Task: estimate the DFT (PBE) result for CsKNO8I (space group I-4m2) (remark: doubtful: the average over energy may be far from the value at the Fermi level itself, and can even change the other way).
Answer: near-Fermi-level density of states (DOS, window half-width ≈ 0.4 eV) 0.638 states/eV per atom

Q: What does r2SCAN meta-GGA give for CoCu₂ (space group I4/mmm) (-1% biaxial strain in the (110) plane)?
A: The net magnetization is 0.58 μB/atom.

Q: What does DFT (PBE) give for YScAl₂N₄ (space group Cmmm) (at 8 GPa)?
A: The mean atomic volume is 10.8 Å3/atom.

Q: What does GFN1-xTB (tight binding) give for alpha-GaN (+2% uniaxial strain along [1-100], other dimensions held) (remark: without LO-TO splitting)?
A: The highest-frequency Γ mode without LO–TO splitting is 453 1/cm.
In the lab, unstrained GaN (P63mc) shows a highest zone-centre phonon of 692 cm⁻¹ (300 K, inelastic x-ray scattering).

Q: What does DFT (PBEsol) give for K₂YTe₂F (space group Cmmm) (on the lattice of Ag2YTe2F)?
A: The computed direct band gap is 0.717 eV.

Task: estimate the DFT (PBE) result for K₆TaNbO₁₆ (space group C2).
Answer: formation energy -1.45 eV/atom

Task: estimate the r2SCAN+rVV10 result for SnPtS₃Se (space group P3m1).
Answer: lowest optical phonon frequency at Γ (imaginary shown as negative) 23.92 1/cm

Q: What does SevenNet-l3i5 (machine-learned potential) give for CaCdGeP₂ (space group P6₃mc) (-1% uniaxial strain along [11-20])?
A: The E(ε) − E(0) is 0.316 meV/atom and the uniaxial stress (+ tensile, − compressive) is -0.432 GPa.

Q: What does SCAN give for NbWS₄ (space group Cm) (+2% biaxial strain in the (100) plane)?
A: The near-Fermi-level density of states (DOS, window half-width ≈ 0.2 eV) is 0.374 states/eV per atom.

Q: What does r2SCAN meta-GGA give for ordered Si₀.₅Ge₀.₅ (space group Pmma) (-1.2% biaxial strain in the (100) plane)?
A: The computed bandgap is 0.54 eV.
In experiments on Si0.5Ge0.5 (alloy, amorphous), the optical gap is 1.43 eV (film, hydrogenated a-Si,Ge:H, about 50 at.% Ge, magnetron sputtered, Tauc plot).

Task: estimate the SevenNet-l3i5 (machine-learned potential) result for Nb₃Te₄ (space group P6₃/m) (+1.5% biaxial strain in the (0001) plane).
Answer: E(ε) − E(0) 2.398 meV/atom and mean in-plane normal stress in the tension-positive convention 0.949 GPa

Task: estimate the DFT (PBEsol) result for Ge₃Sb₄ (space group P31c).
Answer: mean atomic volume 30.3 Å3/atom